r²SCAN+rVV10 predicts that Bi2AsS (R-3m) has a magnetic moment per atom of 0.00 Bohr magnetons per atom.

the RPA on the spins' coupling (on r²SCAN+U's orbitals) predicts that VGa2Se4 (P-3m1) has an E_AFM − E_FM (RPA) of -27 meV per magnetic atom.

r2SCAN predicts that the (010) surface plane of PtMn3Ti4 (Pmmm) has a γ_surf of 1.99 J/m^2.

r2SCAN predicts that MoYO3 (Pnma) has an enthalpy of formation of -2.81 eV atom⁻¹.

r2SCAN gives the (10-10) surface of Co3Si (P63/mmc) a work function of 4.73 eV.

r2SCAN gives the (310) surface plane of antiperovskite PdCo3N a work function of 4.41 eV.

r2SCAN gives Mn6FeZnN2 (P4/mmm) a B_0 of 125 GPa.

r²SCAN+rVV10 gives Mg6Se5S (C2/m) an enthalpy of formation of -1.50 eV atom⁻¹.

PBEsol predicts that L11 NiCu (R-3m) has a magnetic moment per atom of 0.00 Bohr magnetons per atom.

In the lab, AuKO2 (Pmmm) shows a volume of 15.75 Å³/atom (diffraction). r2SCAN predicts that AuKO2 (Pmmm) has a cell volume per atom of 15.9 Å3/atom.

r2SCAN gives the (0001) surface plane of brizziite (NaSbO3) an ionization potential (IP) of 5.63 eV.

r²SCAN+U predicts that InFe29O40 (I-4) has a max. atomic moment of 3.95 μB, a magnetization of 0.72 T and a FM stabilisation energy against the most favourable competing order of -174 meV per magnetic atom.